DFT results

Crystal; Symmetry; Case; Method; Remark; Result; observed
MgZnSe2; R-3m; biaxially strained by -2.4% in the (10-10) plane; ωB97X; -; calculated band gap 5.46 eV; -
Ti4PAsBiSb; P2/m; (001) in-plane biaxial strain of +3%, no out-of-plane cell relaxation; DFT-HSE06; -; calculated band gap 0.00 eV; -
CdHg3STe3; Amm2; biaxially strained by -0.8% in the (001) plane; DFT-r2SCAN; -; "energy relative to the unstrained cell 0.508 meV/atom; mean in-plane stress, positive in tension -0.312 GPa"; -
Ba2TlSbO6; I4/m; -; DFT-HSE06; -; calculated smallest direct gap 1.655 eV; -
Ti2Au2InGa3; Fmmm; -; DFT-HSE06; -; energy of formation -0.35 eV per atom; -
MgZn4O5; I4/mmm; biaxially strained by +0.75% in the (100) plane; DFT-PBEsol; -; volume 9.8 Å³ per atom; -
beta-HgS; F-43m; biaxially strained by +2% in the (001) plane; optPBE-vdW; -; "energy relative to the unstrained cell 2.011 meV/atom; mean in-plane stress, positive in tension 0.610 GPa"; -
AgCu; R-3m; -; DFT-HSE06; without LO-TO splitting; top optical phonon 198 cm⁻¹; -
Ga2Te5; I4/m; biaxially strained by +1.2% in the (001) plane; DFT-PBEsol; -; calculated band gap 0.81 eV; Ga2Te5 (I4/m): smallest direct gap 1.36 eV (film, optical absorption corrected for scattering)
Sc4YAl3N8; R3m; -; DFT-r2SCAN; -; "density 4.520 g/cm³; mean distance to the nearest neighbour 2.177 Å; lattice constant a 3.111 Å; lattice constant c 60.73 Å; mean distance from the Y site to its 6 nearest neighbours 2.330 Å"; -
Li4Pd4Ge; I4/mmm; -; DFT-HSE06; -; energy of formation -0.57 eV per atom; -
Ge3C; C2/m; -; DFT-r2SCAN; -; energy of formation 0.41 eV per atom; -
D019 Fe3Sn; P63/mmc; (0001) in-plane biaxial strain of +2.4%, no out-of-plane cell relaxation; DFT-HSE06; -; calculated band gap 0.00 eV; -
In2Bi2Se5; P-3m1; -4.5% biaxial strain in the (0001) plane; r²SCAN+D3(BJ); -; calculated band gap 0.00 eV; -
Pb4ZnS4Se; R3m; -; MACE-MPA-0 (machine-learned potential); without LO-TO splitting; top optical phonon 262 cm⁻¹; -
La2S3; Fddd; -; DFT-PBEsol; -; "lowest optical phonon at the zone centre (negative if imaginary) 28.79 cm⁻¹; mean electronic relative permittivity 5.578; long-wavelength refractive index (mean over directions) 2.362"; La2S3 (γ, Th3P4-defect structure, I-43d): electronic permittivity 7, refractive index 2.8 (at 550 nm)
MgCdTe2; P-4m2; -; PET-MAD-S 1.6 (machine-learned potential); -; volume 34.4 Å³ per atom; -
Ag3SbO4; P-43n; under uniaxial strain of +2% in the [110] direction; DFT-HSE06; without LO-TO splitting; top optical phonon 719 cm⁻¹; -
Ca6HfSe5S3; Fmm2; -; DD-RSH-CAM; -; calculated band gap 3.53 eV; -
Mg2Sc2MoWO8; C2/m; uniaxially strained by +1.5% along [010], zero transverse strain; vdW-DF2; "not the ground state; doubtful: the run may have ended in a false, metastable or unconverged electronic or spin state"; net moment 0.00 μB per atom; -
Co4Ni; Immm; -1.2% biaxial strain in the (100) plane; DFT (LDA); -; "density of states within about 0.2 eV of the Fermi level 1.172 states/eV per atom; spin polarisation near the Fermi level -70.30 %; largest spin moment on one atom 1.580 μB"; -
YZn3Ru2; Cmmm; in the unit cell of YZn3Co2; DFT-HSE06; -; lowest optical phonon at the zone centre (negative if imaginary) 36.25 cm⁻¹; -
MgHg2Zn2Te5; Imm2; -; MVS; -; calculated smallest direct gap 1.922 eV; -
Cu4SnSiS6; Cm; -; r²SCAN+SOC; -; energy of formation -0.49 eV per atom; -